CaSnO3 in R-3 by AFQMC on cohesion (with the RPA's size correction) → AFQMC atomization energy per atom 5.215 eV per atom, correlation share of E_coh 39 %
AlSiP3 in Pnma by r2SCAN meta-GGA → crystal density 2.76 g/cm^3, energy above the convex hull of competing phases 12 meV/atom, atomisation energy per atom 4.06 eV per atom
Al2NbTi3 in P-3m1, (10-13) surface plane by r2SCAN meta-GGA → work function Φ 4.0 eV
CaMgAsF in P4/nmm by r2SCAN meta-GGA → mean atomic volume 19 Å3/atom
ordered AgIn0.5Al0.5Te2 in I-4 by r²SCAN+rVV10 → magnetization M 0.0 μB per atom
monoclinic iron(III) phosphate by PBEsol+DMFT at 600 K, paramagnetic → largest single-axis instantaneous local moment from dynamical mean-field theory 4.76 Bohr magnetons, largest PM-state long-lived site magnetic moment along one axis calculated with DMFT 4.70 Bohr magnetons
CaAg2Ge2 in I4/mmm, compare: mixture by RPBE → V_RPBE 21.78 Å3/atom, E_form (GGA-RPBE) -0.281 eV per atom; vs observed: volume = 20.49 Å³/atom (diffraction)
Ba3Ti3O8 in P-1 by r²SCAN+U → ΔEf -3.2 eV per atom
Mg2ZnS3 in Cmc21 by r²SCAN+rVV10 → crystal density 2.72 g/cm^3, energy above the convex hull of competing phases 42 meV/atom, atomisation energy per atom 3.83 eV per atom
AlSr2O4 in I4/mmm by r2SCAN meta-GGA → maximum on-site magnetic moment 0.23 Bohr magnetons, magnetic polarization J 0.13 T, magnitude of the spin polarisation P at the Fermi energy 99 %, energy change from FM to the most stable non-FM ordering 10 meV per magnetic atom
Ru2Mo in C2/m, (101) surface plane by r2SCAN meta-GGA → γ_surf 2.8 J m-2
NiCo7Si16 in Fm-3m by r2SCAN meta-GGA → ΔEf -0.4 eV per atom